Computed values

At the PBEsol level, Hf2ZrV2O10 [R3m, rhombohedral] shows a formation energy of -2.97 eV per atom. According to PBE, Zr3Cr3Si5Sn [Immm, orthorhombic] has a lattice constant a of 5.264 Å, a lattice constant b of 8.171 Å and a lattice constant c of 17.49 Å. At the r2SCAN level, rock-salt InN [Fm-3m] shows a volume of 12.7 Å³ per atom. In experiments on InN (P63mc), the volume is 15.39 Å³/atom (diffraction). At the LDA level, a sheet of TiSSe (on the lattice of MoSSe) shows a work function of 5.89 eV. At the LDA level, ordered InTe0.25Se0.5S0.25 [P3m1, trigonal] shows a lowest optical phonon at the zone centre (negative if imaginary) of 17.98 cm⁻¹. At the PBEsol level, Pt3Zn3Ge2 [Pm] (-2.4% biaxial strain in the (001) plane) shows a lattice constant a of 5.314 Å, a lattice constant b of 3.874 Å, a lattice constant c of 6.010 Å, a density of 12.44 g/cm³, a mean distance to the nearest neighbour of 2.523 Å and a shortest distance from Ge to its first shell of neighbours of 2.492 Å. According to PET-MAD-S 1.6 (machine-learned potential), delta-MoN [P6_3mc, hexagonal] (+2.4% isotropic strain within the (0001) plane) has an energy relative to the unstrained cell of 14.52 meV/atom and a mean in-plane stress, positive in tension of 9.335 GPa. According to SCAN, TaMoS2Se2 [P3m1] has a density of states within about 0.2 eV of the Fermi level of 0.416 states/eV per atom. According to LDA, a nanosheet of NbReS4 (biaxial in-plane strain ε = +2.4%) has a computed band gap of 0.74 eV. According to vdW-DF-C09, ordered Ba3Si0.5Ge0.5O5 [I-42m, tetragonal] (+0.5% isotropic strain within the (110) plane) has a computed smallest direct gap of 3.232 eV. At the HSE06@PBE level, a nanosheet of GeSb2Te4 shows a computed band gap of 0.74 eV. At the HSE06@PBE level, Pb2TeO5 [C2/c, monoclinic] shows a computed band gap of 3.18 eV. According to PBE+D3(BJ), Sn3S5Se [P3m1, trigonal] (-2.25% isotropic strain within the (0001) plane) has a strain normal to the (0001) plane of 1.936 %. According to PBEsol, HfNbTi2Si4 [Pmmm] (at 5 GPa) has a longest distance from Hf to its first shell of neighbours of 2.876 Å and a change in volume of -3.317 %. At the WC level, vacancy-ordered double perovskite Cs2PtCl6 [Fm-3m] (-1.5% biaxial strain in the (001) plane) shows a hole mass (harmonic mean over directions) of 3.109 m_e. At the rVV10 level, wurtzite MgS [P6_3mc, hexagonal] (relaxed from Cmc2_1) (remark: doubtful: it includes the strain energy of another functional's geometry) shows an energy relative to the rocksalt structure of -5.33 meV/atom. According to r²SCAN+SOC, HfWVC3 [P-3m1] (P-3m1 order with 0% unlike pairs) has a density of states within about 0.4 eV of the Fermi level of 0.416 states/eV per atom. According to WC, BiNbO4 [Cmmm, orthorhombic] has a computed smallest direct gap of 1.348 eV. Measurements on BiNbO4 (P-1) find a band gap of 3.36 eV (powder, diffuse reflectance). According to PBE, NiPd [Pm-3m] has a volume of 13.3 Å³ per atom. At the r2SCAN level, TaWMoN3 [P3m1] (-1% biaxial strain in the (0001) plane) shows a density of states within about 0.2 eV of the Fermi level of 0.486 states/eV per atom. At the LDA level, Si2GeO6 [C222, orthorhombic] (+1% isotropic strain within the (010) plane) shows an electron effective mass of 0.55 electron masses. According to optB88-vdW, 3R-TaS2 has a volume of 19.8 Å³ per atom. As measured, TaS2 (Fmm2) has a volume of 35.06 Å³/atom (diffraction). At the PET-MAD-S 1.6 (machine-learned potential) level, AlB2-type YB2 [P6/mmm, hexagonal] (remark: without LO-TO splitting) shows a highest zone-center phonon of 583 cm⁻¹. At the PBE level, Al2CS [R-3m, rhombohedral] (ε_[1-100] = +0.5%, uniaxial) shows a volume of 12.3 Å³ per atom.